Compound  Symmetry  Case  Functional  Remark  Result  measured
ordered Ta₀.₅Nb₀.₅Pd₃  P2₁/m  2:2 superlattice  r²SCAN  -  average bond length from Nb to its 12 closest atoms 2.788 Å; average bond length from Ta to its 12 closest atoms 2.783 Å  -
ordered Mg₀.₅Cd₀.₅Te  P4/mmm  -  r²SCAN  -  density of electronic states g(E) within roughly 0.4 eV on either side of the Fermi level 0.295 states/eV per atom  -
lead tin selenide (PbSnSe₂)  R3m  -  GGA-PBEsol  -  V/N 27.9 Å3/atom  -
ZrRb₂I₃Br₃  R3̄m  2:2 superlattice  HSE  -  formation enthalpy -1.64 eV per atom  -
GdScCu₄ intermetallic  Pmma  1:1 superlattice  HSE  -  magnetic moment per atom 1.24 μB per atom  -
CoPtCu intermetallic  C2/m  -  BEEF-vdW  -  density of electronic states g(E) within roughly 0.4 eV on either side of the Fermi level 1.018 states/eV per atom; spin polarization near the Fermi level -64.61 %; maximum site-projected spin moment 1.752 Bohr magnetons  -
AlAg  P-6m2  3 + 3 superlattice  PET-MAD-S 1.6 (machine-learned potential)  -  V/N 16.7 Å3/atom  AlAg (R-3m): volume = 17.18 Å³/atom (diffraction)
Ta₂VRu intermetallic  P4/mmm  -  GGA-PBEsol  -  V/N 15.3 Å3/atom  -
NaLiPbGeBr3Cl3  R3  1 + 1 superlattice  GAM  -  reciprocal of the direction-averaged inverse hole effective mass 1.389 mₑ  -
MgCoPtIn intermetallic  P4/mmm  2:2 superlattice  TM  doubtful: it includes the strain energy of another functional's geometry  formation enthalpy -0.27 eV per atom  -
wurtzite-derived Mg₂SbN₃  -  -  TASK  -  reciprocal of the direction-averaged inverse hole effective mass 0.658 mₑ  -
BiSeI (bismuth selenoiodide)  P6₃mc  -  optPBE-vdW  -  average electron effective mass 0.58 mₑ  -
Co₂Fe₂SrBaP₄  C222  1:1 superlattice  HSE03  -  V/N 16.7 Å3/atom  -
Zn₄Ga₂MgAl intermetallic  C2/m  2:2 superlattice  MACE-MPA-0 (machine-learned potential)  -  formation enthalpy 0.00 eV per atom  -
lutetium indium carbide (Lu₃InC)  Pm3̄m  -  r²SCAN  doubtful: the average over energy may be far from the value at the Fermi level itself, and can even change the other way  density of electronic states g(E) within roughly 0.4 eV on either side of the Fermi level 0.163 states/eV per atom  -
B₂AsP  P4̄m2  1:1 superlattice  LDA  -  V/N 12.3 Å3/atom  -